At the r2SCAN+rVV10//rev-vdW-DF2 level, CH2CH on tetragonal MoSi2(112) with Si termination (remark: the same calculation in rev-vdW-DF2 missed its lab check) shows an energy of formation from CH4(g) and H2(g) of 1.93 eV.

At the harmonic transition-state theory on r2SCAN+rVV10//rev-vdW-DF2 level, the dissociation of adsorbed CHCHCCHCHO into adsorbed CCHCCHCHO and H on Ru(0001) (remark: the same calculation in rev-vdW-DF2 missed its lab check on barriers) shows a lg(k_fwd/s⁻¹) at 200 °C of 10.2, a lg(k_fwd/s⁻¹) at 300 °C of 10.8, a lg(k_fwd/s⁻¹) at 400 °C of 11.2 and a log10 of the site-normalized backward rate constant in s⁻¹ at unit coverages, 300 °C of 7.6.

At the r2SCAN+rVV10 level, the reaction HfCp2Me2 → Hf(C5H5)2Me* + Me* (HfCp2Me2 = bis(cyclopentadienyl)dimethylhafnium) at a full inhibitor layer of 3-hexyne (bound by hexyne → C6H9* + ½ H2; 3.4 per nm²), less one molecule per cell, on bare (110) face of tungsten (1.48 nm² supercell) (remark: not checked against measurements; from a constrained structure, not a true saddle) shows a transition-state energy relative to the separated reactants of 1.86 eV, a ΔE‡ (from the adsorbed state) of 2.67 eV and a ΔETS, inhibited minus uninhibited surface, each at its best site of 4.26 eV.

Measurements on CoAl (Pm-3m) find a = 2.86 Å. At the DFT (PBEsol) level, CoAl (Pm-3m) shows an a of 2.824 Å.

At the rev-vdW-DF2//r2SCAN+rVV10 level, the reaction Ga* + 3 F* + 3 HCl(g) → Ga vacancy + GaCl3(g) + 3 HF(g) at a top Ga atom (originally bonded to 3 F and 2 O) on fluorinated β-Ga2O3(010), with 11.6 F per nm² (1.37 nm² cell) (remark: r2SCAN+rVV10 missed its lab check on which materials etch; the surface is metastable, as it has a lower form) shows an overall reaction energy per atom removed of 2.87 eV.

At the HISS level, Cl_O in low-density a-InGaZnO4 (4.75 g/cm³) (at the oxygen position bound to zinc at 1.95, 2.00 and 2.05 Å and to indium at 2.06 Å before defect formation) (remark: a learned potential made the glass; not checked against measurements; one site in one model; includes a lasting rearrangement of the glass) shows an O vacancy filling energy relative to ½Cl2 (q = 0 empty, q = +1 filled, EF at the CBM, negative if exothermic) of -1.94 eV and an O vacancy filling energy relative to ½Cl2 (q = +2 empty, q = +1 filled, EF at the CBM, negative if exothermic) of -2.93 eV.

At the LAK on r2SCAN geometries level, an In atom (bonded to 5 O; 2.65 Å from the defect) at interstitial H (charge +1; as a hydroxyl; nearest metals In at 2.6 Å, In at 2.7 Å, In at 2.7 Å, Zn at 2.9 Å and Ga at 3.0 Å) in a-InGaZnO (In:Ga:Zn = 3:1:2) (remark: such values missed their lab check, which had only other elements; a learned potential made the glass; the structure isn't a minimum in HSE06) shows a ¹¹⁵In NMR quadrupolar coupling parameter C_Q of 184 MHz.

According to a collision-limit estimate on r2SCAN-D4//PBE0-D3(BJ), the gas-phase reaction ZrCl3(dmp) → ZrCl3 + dmp (dmp: 3-dimethylaminopropyl) (remark: not checked against measurements) has a log10 of the upper limit to the high-pressure-limit rate constant (s⁻¹) at 200 °C of -16.8, a log10 of the upper limit to the high-pressure-limit rate constant (s⁻¹) at 300 °C of -10.3 and a log10 of the upper limit to the high-pressure-limit rate constant (s⁻¹) at 400 °C of -5.7.

According to DFT (PBEsol), a supported Ni cluster of 2 atoms on α-SiO2(101) (cristobalite) with 4.9 single SiOH/nm² (most stable configuration found, no reaction with the surface) (remark: the same calculation in r2SCAN+rVV10 missed its lab check; rests on an intact structure that is metastable against reacting with the surface) has a per-atom dissociation energy of the supported cluster into isolated adatoms of 0.25 eV, an E_(N−1) + E1 − EN (adsorbed clusters and isolated adatom) of 0.50 eV, an E/atom above the bulk metal of 3.18 eV and a per-atom atomization energy of the supported cluster, to free atoms and the bare surface of 2.28 eV.

According to hybrid DFT (HSE06), Cu on Zn's site in wurtzite ZnO (P63mc) (in its lowest form at each charge) (remark: not checked against measurements) has a ΔE^f (q = +1, EF = Ev, hydrostatic, ΔV/V0 = -1.5%) of 7 meV, a ΔE^f (q = +1, EF = Ev, hydrostatic, ΔV/V0 = +1.5%) of -9 meV, a formation enthalpy change of the defect in charge state +1 with -2% equibiaxial strain in the (001) plane, Fermi energy at the valence-band edge of -25 meV, a formation enthalpy change of the defect in charge state +1 with +2% equibiaxial strain in the (001) plane, Fermi energy at the valence-band edge of -90 meV, a ΔE_form (-1% strain, uniaxial stress ∥ [100], q = +1, EF at VBM, most stable orientation) of 9 meV and a ΔE_form (+1% strain, uniaxial stress ∥ [100], q = +1, EF at VBM, most stable orientation) of -21 meV.

At the scalar-relativistic r2SCAN level, the vanadium–tantalum neutral-atom pair in isolation (lowest-lying state found, measured from the free-atom dissociation limit) (remark: not checked against measurements) shows an interatomic potential at 0.7 Å of 637.5 eV, an interatomic potential at 0.8 Å of 359.9 eV and an interatomic potential at 0.9 Å of 206.5 eV.

At the r2SCAN+rVV10 level, the reaction CH3* + H* → CH4(g) (recombinative desorption) at facing atoms of two dimer rows (Si-CH3 and Si-H) on (001)-(2×1) surface of Si, clean away from the reaction site (2.36 nm² surface cell) (remark: this method missed its lab check on barriers; a bare dimer is flat rather than buckled in some state; a state with two lone dangling bonds may have a lower, spin-polarized form) shows an activation energy of 2.85 eV and a reverse activation energy from the adsorbed products of 1.19 eV.

At the DFT (PBEsol) level, anatase TiO2 with 1 Sc for Ti and 1 F for O in 16 formula units (lowest arrangement found, stress-free, space group Pmm2, the ideal anatase cell's axes a ≤ b) (remark: not checked against measurements) shows an a of 3.784 Å, a unit-cell edge length b of 3.784 Å, a length of lattice vector c of 9.618 Å and a volume per formula unit of 34.43 Å3.

At the r2SCAN+rVV10 level, a surface Mo atom (bonded to H and 10 Mo; level with the adsorbate-free surface's top heavy atom; one of 2 alike) beside the adsorbed product of the step NMe2* → MeN=CH2* + H* (earlier: NMe2 is adsorbed alone) on adsorbate-free Mo (110) facet (surface coverage 0.89 nm⁻²) (remark: the product may have lower forms) shows a Mo-H bond distance of 1.91 Å, a Mo-Mo bond length (min) of 2.65 Å and a length of the longest molybdenum–molybdenum bond of 3.14 Å.

According to DFT (PBEsol), ruthenium atoms randomly occupying aluminum lattice sites in tetragonal Ru2Al3 (I4/mmm, No. 139) (6.0 defects per 100 lattice sites, i.e. 10% of the Al sublattice) has an rms displacement u_rms of atoms from their lattice sites of 0.09 Å and a largest principal strain against the perfect crystal at equal volume (in any cell, uncertain by up to 2 points) of 2.1 %.

According to scalar-relativistic r2SCAN, the carbon–calcium neutral-atom pair in isolation (lowest state found, a positive value means Ca is the positive end of the dipole) has a dipole moment μ at an interatomic distance of 0.1 Å of 2.26 D, a dipole moment μ at an interatomic distance of 0.125 Å of 1.95 D, a dipole moment μ at an interatomic distance of 0.15 Å of 2.84 D, a dipole moment μ at an interatomic distance of 0.2 Å of 3.10 D, a dipole moment μ at an interatomic distance of 0.25 Å of 2.75 D and a dipole moment μ at an interatomic distance of 0.3 Å of 2.38 D.

According to DD-PBE0, oxygen interstitial defect in amorphous In-Ga-Zn oxide of metal composition In:Ga:Zn = 1:3:2 (site forming a peroxide in charge state 0, one O bonded to Ga (1.87 Å) and two Zn (2.06 and 2.44 Å), the other to two Zn (1.94 and 1.99 Å)) (remark: a learned potential made the glass; not checked against measurements, and a related check on crystals missed; a single hole may be bound too weakly; one site in one model) has an effective electron–electron correlation energy U of -1.46 eV.

According to r2SCAN+rVV10, the reaction Si2H6(g) + H* → SiH3* + SiH4(g) (exchange with a surface group; the molecule's Si atom gives one of its own H atoms to the leaving group, and takes the surface's) at a surface Si atom on hydrogen-passivated silicon (001) 2×1 surface with one buried Ge atom just under the reaction site (2.36 nm² surface cell) has a change in activation energy on including ZPE, with the adsorbed state as the initial state of -0.04 eV, a zero-point vibrational contribution to the energy of the activated complex, relative to the separated reactants of 0.00 eV, a ΔE_ZPE of adsorption, prior to reaction of 0.04 eV and a zero-point correction to ΔE_rxn, from the separated reactants to the separated products of -0.01 eV.

At the hybrid DFT (HSE06) level, vacancy-assisted diffusion of substitutional chlorine on oxygen sites in α-quartz GeO2 (P3121, No. 152) (path: the lowest for long-range travel along one line, charge +1) (remark: a rival form or path lies close; not checked against measurements) shows a lowest principal value of the elastic dipole difference, saddle point minus orientation-averaged ground state (positive = expansive) of -4.0 eV, a second-largest eigenvalue of the migration dipole tensor P_sad − ⟨Pgs⟩, ground state averaged over its orientations, positive sign for dilation of -0.3 eV and a largest principal value of the saddle-point elastic dipole tensor relative to the orientationally averaged ground-state dipole tensor (positive for lattice expansion) of 0.9 eV.

According to DFT (r2SCAN), interstitial O in amorphous Ga-Zn-O with an Ga/Zn atomic ratio of 1/1 (at a site where it rests at charge 0 as a peroxide ion, with O bonded to Ga at 1.94 Å, Zn at 2.05 Å, Zn at 2.06 Å, and O bonded to Zn at 1.95 Å, Zn at 2.33 Å, Zn at 2.41 Å, Fermi level at the conduction band minimum, against ½O2) (remark: a learned potential made the glass; not checked against measurements, and a related check on crystals missed; a single hole may be bound too weakly; one site in one model) has a formation energy of the defect in the -1 charge state of -0.16 eV.

At the DFT (r2SCAN) level, the Σ59 (7-13)[11-2] symmetric tilt grain boundary in fluorite CoSi2 (remark: not checked against measurements; a lower structure may exist) shows an excess energy of the grain boundary per unit area of 1.243 J m⁻² and an excess volume per unit area of 0.07 Å.

According to PBEsol ΔSCF on r2SCAN geometries, a Zr atom (bonded to 5 O at 2.10 to 2.29 Å; 2.5 Å into the orthorhombic Hf0.5Zr0.5O2 from the electrode's outer plane that the polarization points towards) in a stack of o-Hf0.5Zr0.5O2 layer with a TiN(111) electrode on each side (remark: atoms' shifts narrowly missed their lab check; one small model of the interface; the stack's own moments are left out; a final state screened by an electron from the metal, up to 1 eV under the poorly screened one; the oxide's binding energies are probably too high) has a Zr 3d binding energy relative to gas-phase ZrF4 (solid referenced to the Fermi level, gas to the vacuum level) of -10.61 eV.

At the ωB97M(2)//PBE0-D3(BJ) level, the gas-phase reaction BiEt3 + H2O → BiEt2(OH) + C2H6 (remark: not checked against measurements) shows a reaction enthalpy at 298 K of -36.8 kJ/mol.

At the DFT (r2SCAN) level, a strontium atom occupying a silicon lattice site in 4H-SiC (P63mc, No. 186) (2a site, CN = 4 (C), d_avg = 1.88 Å) shows a shortest Sr–C bond length, q = +2 of 2.34 Å, an off-center displacement of Sr (charge state +2) of 0.04 Å, a shortest Sr–C bond length, q = +1 of 2.32 Å, an off-center displacement of Sr (charge state +1) of 0.05 Å, a shortest Sr–C bond length, q = 0 of 2.31 Å and an off-center displacement of Sr (charge state 0) of 0.17 Å.